orthorhombic potassium sodium sulfide (KNa₅S₆) in Amm2, #38 by PET-MAD-S 1.6 (machine-learned potential) -> E_form -1.0 eV/atom
orthorhombic carbon in Fmmm, #69, strained +4.5% in shear between [010] and [001] by DFT (LDA) -> E(ε) − E(0) -0.158 meV/atom, shearing stress -0.121 GPa
tetragonal tungsten zirconium silicide (W₂ZrSi₂) in I4/mmm, #139 by DFT-PBEsol -> D_calc 10.49 g cm⁻³, mean distance to the closest neighbouring atom 2.503 Å, cell parameter a 3.838 Å, lattice parameter c 11.07 Å, avg. NN distance at the W site (4 neighbors) 2.521 Å
orthorhombic cesium titanium vanadium oxide (CsTi₃VO₉) in Pmn2₁, #31 by DFT-r2SCAN -> theoretical Eg sampled on the k-grid (possibly larger than the full-zone gap, set to 0 when less than 0.1 eV) 1.64 eV
tetragonal strontium zirconium titanium oxide (Sr₂ZrTiO₆) in I4/m, #87 by DFT-PBE -> cell volume per atom 13 Å3/atom
trigonal ZrPtS₂Se₂ in P3̄m1, #164, strained +4.5% in shear between [11̄00] and [112̄0] by PBE+D3(BJ) -> density of electronic states g(E) within roughly 0.4 eV on either side of the Fermi level 0.157 states/eV per atom, E(ε) − E(0) 7.305 meV/atom, shearing stress 2.476 GPa
tetragonal tin germanide (SnGe₇) in I4̄2m, #121 by DFT-PBEsol (remark: doubtful: it includes the strain energy of another functional's geometry) -> E_form 0.0 eV/atom
monoclinic intermetallic Pd₃Ni₅ in Pm, #6, +1.2% biaxial strain parallel to (001) by DFT-PBEsol -> density of electronic states g(E) within roughly 0.2 eV on either side of the Fermi level 1.979 states/eV per atom, degree of spin polarisation around EF -79.93 %, highest spin magnetic moment among all atomic sites 0.794 μB, E(ε) − E(0) 3.611 meV/atom, ⟨σ∥⟩ (tension positive) 3.667 GPa
hexagonal AlB₇N₈ in P6̄m2, #187, under 3 GPa by PBE+D3(BJ) -> volume strain εV -7.645 %
SnGe3Si8 in P3m1, +1.2% biaxial strain in the (0001) plane by DFT-PBEsol -> lattice strain perpendicular to the (0001) planes -0.478 %
SnSb7 in R3m, +1% uniaxial strain along [11-20] by DFT (LDA) -> cell volume per atom 29 Å3/atom
orthorhombic Ti₂OTeCl₂ in Pmm2, #25 by DFT-PBE -> density of electronic states g(E) within roughly 0.2 eV on either side of the Fermi level 0.571 states/eV per atom
trigonal Mg₃SbBi in P3m1, #156 by DFT-r2SCAN (remark: without LO-TO splitting) -> ω_max(Γ) 246 cm^-1
cubic SiSn in Pm3̄m, #221 by DFT-PBEsol -> mean Fermi speed 13.64 10⁵ m/s, relative energy E_rel (reference: P3̄m1 structure) 162.6 meV/atom
trigonal iridium cobalt titanium silicide (IrCoTiSi₆) in P3m1, #156, under 4.5 GPa by DFT-PBEsol -> cell parameter a 3.661 Å, lattice parameter c 11.02 Å, D_calc 6.068 g cm⁻³, mean distance to the closest neighbouring atom 2.347 Å, avg. NN distance at the Ti site (8 neighbors) 2.618 Å
cinnabar-type mercury telluride by PBE0@PBE -> theoretical energy gap 1.7 eV [observed: HgTe (F-43m): band gap 0 eV (a semimetal, at an unstated temperature)]
tetragonal hafnium germanate in P4̄m2, #115 by DFT-PBE (remark: doubtful) -> min. optical phonon freq. at Γ (imag. as negative) 30.59 cm^-1, relative permittivity εr (electronic contribution, averaged over directions) 5.879, mean long-wavelength refractive index 2.425
Co5Cu3 in P-6m2, +1.2% biaxial strain in the (0001) plane by DFT-PBE -> cell volume per atom 12 Å3/atom
rock-salt titanium carbide in Fm3̄m, #225 by DFT-PBE -> density of electronic states g(E) within roughly 0.2 eV on either side of the Fermi level 0.150 states/eV per atom, mean Fermi speed 5.697 10⁵ m/s, Hill-averaged shear modulus GH 178.9 GPa, Young's modulus (Voigt–Reuss–Hill average) 434.6 GPa, C11 514.6 GPa, C12 123.5 GPa [observed: shear modulus 193.1 GPa, Young's modulus 451 GPa (fcc), C11 513 GPa (halite, single crystal), C12 113 GPa (cubic, single crystal, 298 K)]
Pb2ZrHfO6 in R3m, -0.8% uniaxial strain along [0001] by DFT (LDA) -> hole effective mass (harmonic mean over directions) 0.699 m₀, E(ε) − E(0) 0.447 meV/atom, stress along the uniaxial loading direction (positive for tension) -1.300 GPa
cristobalite-type BAsO4 in I-4, +1% biaxial strain in the (110) plane by DFT-PBEsol -> min. optical phonon freq. at Γ (imag. as negative) 196.1 cm^-1, relative permittivity εr (electronic contribution, averaged over directions) 3.078, mean long-wavelength refractive index 1.754 [observed: unstrained BAsO4 (tetragonal, I-4): refractive index 1.68 (at 589 nm)]
W in Im-3m by DFT-PBE -> bulk modulus K 304 GPa [observed: bulk modulus 323.2 GPa (bcc)]
trigonal HfSSe in P3m1, #156, -4.5% uniaxial strain parallel to [0001] by PBE+D3(BJ) -> cell volume per atom 22 Å3/atom
triclinic Na₄TeO₅ in P1̄, #2, -1.2% biaxial strain parallel to (100) by PBE0@PBE -> theoretical smallest valence-to-conduction band gap at the same k-point 4.559 eV